First-principles data

compound & space group & system & theory & remark & V/N [Å^3/atom] & experiment \\
\hline
tetragonal Sc$_{3}$Fe$_{2}$Au & #123 & - & DFT-PBEsol & - & 15.8 & - \\
rhombohedral Au$_{4}$B & #166 & - & DFT-r2SCAN & - & 16.3 & - \\
triclinic Ca$_{2}$AlCrF$_{10}$ & #2 & at 3 GPa & MACE-MPA-0 (machine-learned potential) & - & 13.6 & - \\
monoclinic Cd$_{3}$Mg$_{3}$SSe$_{5}$ & #8 & - & MACE-MPA-0 (machine-learned potential) & - & 28.0 & - \\
hexagonal Ti$_{4}$AlPbC$_{2}$ & #187 & - & DFT-PBEsol & - & 14.4 & - \\
tetragonal Zr$_{5}$Cu$_{2}$Al & #139 & - & DFT-r2SCAN & - & 19.1 & - \\
GeSn3TeSe3 & Amm2 & - & DFT-r2SCAN & - & 28.0 & - \\
tetragonal CdH$_{2}$ & #136 & - & DFT-PBEsol & - & 11.4 & - \\
hexagonal neodymia & - & - & DFT-PBEsol & doubtful: the cell may not be fully relaxed & 14.5 & Nd2O3 (P321): volume 15.35 Å³/atom (diffraction) \\
PtNi4Zn & Cmmm & spins ferromagnetic & DFT-PBEsol & - & 11.6 & - \\
tetragonal ScPb$_{2}$TaO$_{6}$ & #124 & - & SevenNet-l3i5 (machine-learned potential) & - & 13.7 & - \\
Bi2Te3 & P-3m1 & - & HSE06+D3 & - & 35.6 & Bi2Te3 (R-3m): volume 33.87 Å³/atom (diffraction) \\
tetragonal Ta$_{4}$VFe$_{5}$ & #123 & - & r2SCAN+rVV10 & doubtful & 13.9 & - \\
SC16 gallium(III) arsenide & #205 & -4.5% uniaxial strain along [111] & DFT-HSE06 & - & 20.6 & unstrained GaAs (F-43m): volume 22.59 Å³/atom (diffraction) \\
rhombohedral Sr$_{3}$As$_{2}$O$_{4}$Te$_{2}$ & #166 & - & rVV10 & - & 20.3 & - \\
trigonal CoNiV$_{2}$Sb$_{4}$ & #164 & +1.5% biaxial strain in the (0001) plane & DFT-PBEsol & - & 18.0 & - \\
monoclinic CH$_{5}$NO$_{2}$ & #7 & at 4 GPa & r2SCAN+D3(BJ) & - & 7.2 & - \\
tetragonal MoRu$_{2}$Ni & #123 & -0.8% uniaxial strain along [100] & DFT-PBEsol & - & 13.0 & - \\
trigonal NiAg$_{4}$Al$_{5}$ & #156 & - & PET-OMat-S (machine-learned potential) & - & 16.1 & - \\
tetragonal Ti$_{5}$CuNi$_{2}$ & #131 & - & EAM (force field) & - & 15.3 & - \\
orthorhombic ScV$_{2}$BSi & #63 & - & DFT-PBE & - & 14.6 & - \\
MoCr2Ge & Ama2 & -3% biaxial strain in the (010) plane & MACE-MPA-0 (machine-learned potential) & - & 12.9 & - \\
ferroelectric lithium tantalate & #161 & +2% uniaxial strain along [1-100] & DFT-r2SCAN & - & 10.7 & unstrained LiTaO3 (R3c): volume 10.56 Å³/atom (diffraction) \\
orthorhombic WNb$_{2}$Pt & #38 & - & DFT-PBEsol & - & 16.3 & - \\